Simulation summary

Within r²SCAN+rVV10, Ac1 Pb2 S6 U1 (space group R3) is found to have an average Bader charge of Pb of 1.11 e, an average Bader charge of Ac of 2.11 e, an average Bader charge of U of 2.21 e and an average Bader charge of S of -1.09 e.

Within r²SCAN, CePt4P2 (space group Pnma) is found to have an atomic volume of 17.1 Å3/atom. In experiments on CePt4P2 (Pnma), the volume is 16.82 Å³/atom (295 K, diffraction).